Simulation summary

Q: What does DFT-LDA give for In3Al2P4Sb (Imm2) (-0.8% uniaxial deformation along [100])?
A: The calculated band gap is 0.42 eV.

Task: estimate the PET-OMAD-S (machine-learned potential) result for Pb3Ge4 (R-3m).
Answer: energy of formation 0.23 eV/atom

Task: estimate the HSE06 hybrid DFT result for Mg4AgAl (I422).
Answer: calculated band gap 0.00 eV

Task: estimate the rVV10 result for Cd2MnI5Cl (Cm) (+1.5% uniaxial strain along [100]).
Answer: net moment 0.56 μB/atom

Q: What does HSE06+D3(BJ) give for NbCdBr4 (C2/m) (with the lattice vectors of NbCdI4)?
A: The lowest optical phonon at the zone centre (negative if imaginary) is 42.06 cm⁻¹.

Q: What does PET-OMat-S (machine-learned potential) give for MnBeZn2O4 (I-42m) (-1.6% uniaxial deformation along [110]) (remark: without LO-TO splitting)?
A: The top optical phonon is 652 cm-1.

Task: estimate the PBEsol+U result for BaSrMnWO6 (F-43m).
Answer: largest spin moment on one atom 4.159 μB

Q: What does r2SCAN meta-GGA give for aluminum nitride (AlN) (biaxially strained by -0.8% in the (11-20) plane)?
A: The lattice constant a is 3.090 Å, the lattice constant c is 4.935 Å, the density is 3.314 g/cm³, the mean distance to the nearest neighbour is 1.878 Å, the shortest distance from Al to its first shell of neighbours is 1.878 Å and the longest distance from Al to its first shell of neighbours is 1.890 Å.
As measured, unstrained AlN (P63mc) has a density of 3.3 g/cm³ (ceramic, 99% purity). As measured, unstrained AlN (wurtzite, P63mc) has a = 3.112 Å.

Q: What does PBEsol+D3 give for Ga4BAs5 (I-4m2) (-2% uniaxial deformation along [100])?
A: The calculated smallest direct gap is 0.450 eV.

Task: estimate the HSE06+D3(BJ) result for P4Te3 (R-3m) (under 1.5 GPa pressure).
Answer: volume 20.2 Å³/atom

Q: What does PET-OMAD-S (machine-learned potential) give for copper thiophosphate (Cu3PS4) (I-42m)?
A: The volume is 16.7 Å³/atom.
In experiments on Cu3PS4 (Pmn21), the volume is 17.52 Å³/atom (diffraction).

Q: What does AFQMC give for Li2Bi2O2SSe (P4mm)?
A: The cohesive energy is 3.674 eV/atom.

Task: estimate the r2SCAN meta-GGA result for RbMgRhH6 (F-43m) (remark: without LO-TO splitting).
Answer: top optical phonon 1920 cm-1

Q: What does PET-OMAD-S (machine-learned potential) give for copper zinc silicon selenide (Cu2ZnSiSe4) (Pmn21)?
A: The energy of formation is -0.39 eV/atom.

Task: estimate the HSEsol+SOC result for hafnium monoboride (HfB) (Cmcm) (with the lattice vectors of NbB).
Answer: density of states within about 0.2 eV of the Fermi level 0.395 states/eV per atom and mean Fermi velocity 5.446 10⁵ m/s

Q: What does HSE06 hybrid DFT give for W2TiC2Si (Amm2)?
A: The calculated band gap is 0.00 eV.